## trigonal In$_{2}$B$_{2}$P$_{3}$As (#156)
PET-OMat-S (machine-learned potential) results
remark: doubtful: it includes the strain energy of another functional's geometry
formation energy: 0.09 eV atom⁻¹

## cubic Pt$_{2}$Si (#225)
DFT-r2SCAN results
formation energy: -0.75 eV atom⁻¹
measured: Pt2Si (I4/mmm): formation enthalpy = -190 kJ/mol (298.15 K, calorimetry)

## triclinic C$_{12}$H$_{18}$Cd$_{2}$Cl$_{4}$N$_{6}$Te$_{2}$ (#2)
rVV10 results
formation energy: -0.22 eV atom⁻¹

## rhombohedral BaTiO$_{3}$
RPA@r2SCAN results
formation energy: -3.37 eV atom⁻¹
measured: BaTiO3 (P4mm): formation enthalpy = -1659.8 kJ/mol (298 K)

## triclinic MgY$_{2}$Zn$_{2}$Cd$_{2}$ (#2), P-1 order with 43% unlike pairs
DFT-r2SCAN results
formation energy: -0.32 eV atom⁻¹

## orthorhombic Mg$_{2}$ZnAs$_{2}$ (#72)
vdW-DF2 results
remark: doubtful: it includes the strain energy of another functional's geometry
formation energy: -0.36 eV atom⁻¹

## tetragonal RuRh$_{2}$In$_{3}$ (#139), I4/mmm order with 67% unlike pairs
DFT-PBEsol results
formation energy: -0.31 eV atom⁻¹

## tetragonal MnAgIn$_{2}$Te$_{4}$ (#121)
DFT-r2SCAN results
remark: doubtful: it includes the strain energy of another functional's geometry
formation energy: -0.36 eV atom⁻¹

## Pb8S5SeTe2 (P2/m)
DFT-PBEsol results
formation energy: -0.48 eV atom⁻¹

## tetragonal Fe$_{5}$Co$_{2}$Ni (#139)
DFT-r2SCAN results
formation energy: -0.13 eV atom⁻¹

## Ga2AsPO6 (R3m)
MACE-MPA-0+D3(BJ) (machine-learned potential) results
formation energy: -1.73 eV atom⁻¹

## VCo3B2 (P6/mmm)
PET-OMat-S (machine-learned potential) results
formation energy: -0.24 eV atom⁻¹

## monoclinic Ti$_{2}$Rh$_{2}$MgZn (#12)
DFT-r2SCAN results
formation energy: -0.55 eV atom⁻¹

## rhombohedral La$_{3}$Zr$_{3}$Pd$_{8}$ (#146)
DFT-PBEsol results
formation energy: -0.68 eV atom⁻¹

## orthorhombic Sc$_{3}$Mn$_{2}$PtGe$_{3}$ (#38), spins ferromagnetic
DFT-PBEsol results
formation energy: -0.77 eV atom⁻¹

## Ge7S2Se2Te3 (R-3m)
DFT-r2SCAN results
formation energy: -0.06 eV atom⁻¹